DFT results

formula, space group, system, theory, remark, result, observed
ordered W₁.₅Mo₀.₅Ru, Amm2, -, LDA (VWN), -, average DOS within approximately ±0.2 eV of the Fermi level 0.824 states/eV per atom, -
NbO₉Ru₂Sr₃, Cmmm, -, MACE-MPA-0 (machine-learned potential), -, arithmetic mean of the Voigt and Reuss shear moduli 60.03 GPa; E_VRH 159.4 GPa, -
FePt (iron platinum), R-3m, -, DFT-PBEsol, -, net magnetic moment μ 1.6 μ_B/atom, FePt (P4/mmm): saturation moment per atom 1.7 μB (magnetization)
Pb₂NiWO₆ (lead nickel tungstate), Fm-3m, -, MACE-MPA-0 (machine-learned potential), -, volume per atom 13 Å³/atom, -
ordered Si₀.₅Ge₀.₃₇₅Sn₀.₁₂₅, R3m, -, PET-MAD-S 1.6 (machine-learned potential), -, formation enthalpy 0.1 eV atom⁻¹, -
Al₇Pt, Pmmm, -, EAM (force field), -, volume per atom 16 Å³/atom, -
N₂PbZr, P3m1, -, PBE+D3(BJ), doubtful: the cell is unstable against strain in DFT, elastic stiffness constant C11 152.1 GPa; elastic stiffness constant C12 74.36 GPa; elastic stiffness constant C13 12.45 GPa; elastic stiffness constant C33 39.62 GPa; elastic stiffness constant C44 -12.52 GPa, -
AlAs₄B₃, P-43m, -, GFN1-xTB (tight binding), -, lowest q = 0 optical phonon frequency ν_opt (minus sign if imaginary) 98.88 cm^-1, -
HCrO2, Pnma, -, DFT-r2SCAN, -, largest on-site spin moment 2.913 Bohr magnetons, -
N₃Ti₂Zr, Immm, +1% biaxial strain in the (001) plane, DFT-r2SCAN, -, average DOS within approximately ±0.2 eV of the Fermi level 0.421 states/eV per atom; energy difference ΔE with respect to the unstrained lattice 3.598 meV/atom; avg. in-plane stress (+ = tension) 5.552 GPa, -
MoN, P63/mmc, -2% biaxial strain in the (0001) plane, DFT-PBE, -, lattice parameter a 2.798 Å; cell length c 11.51 Å; calculated density 9.356 g/cm3; mean nearest-neighbor separation 2.147 Å; smallest first-neighbour distance of molybdenum 2.131 Å; longest Mo–neighbour distance in the first coordination sphere 2.197 Å, unstrained MoN (hexagonal): density 9.2 g/cm³ (298 K)
Fe3Co5, Pmm2, -1.5% uniaxial strain along [001], DFT-PBE, -, average DOS within approximately ±0.2 eV of the Fermi level 0.879 states/eV per atom; near-E_F spin polarization -65.05 %; largest on-site spin moment 2.735 Bohr magnetons; energy difference ΔE with respect to the unstrained lattice 2.170 meV/atom; σ_uniaxial (tensile > 0) -3.776 GPa, -
AlGa₂InO₆, R3, -, DFT-PBEsol, doubtful, hole effective mass m_h* harmonically averaged over directions 1.596 m_0, -
S₂ScTl, P6₃/mmc, +2% biaxial strain in the (10-10) plane, DFT-r2SCAN, -, total (electronic + ionic) dielectric constant 36, -
Si₆TaWZr, P2, -, RPBE, -, average DOS within approximately ±0.2 eV of the Fermi level 0.305 states/eV per atom, -
Cu₈Mg₃Pd, P-4m2, -, DFT-PBEsol, -, lattice parameter a 4.829 Å; cell length c 6.938 Å; calculated density 7.059 g/cm3; mean nearest-neighbor separation 2.536 Å, -